PBEsol gives neutral antisite iridium on the scandium sublattice (Ir(Sc)) in C15 ScIr2 (Fd-3m) (cell size N_atoms = 24) a density of states within about 0.4 eV of the Fermi level of 0.869 states/eV per atom.
r2SCAN predicts that Hf2CSn MAX phase (P63/mmc) has a density of states within about 0.4 eV of the Fermi level of 0.333 states/eV per atom.
In the lab, WSSe (P3m1) shows an optical gap of 1.89 eV (film, 1 layer, 4 K, reflectance contrast and photoluminescence). GFN1-xTB (tight binding) gives arsenic replacing selenium (As(Se)) (site 2 of 4) in WSSe (P3m1) (As doping level: 25%) a theoretical widest gap near the Fermi level of 0.331 eV and a theoretical gap between filled and empty levels of 0.000 eV.
MACE-MPA-0 (machine-learned potential) predicts that L11 NiCu has a volume of 11.4 Å³/atom.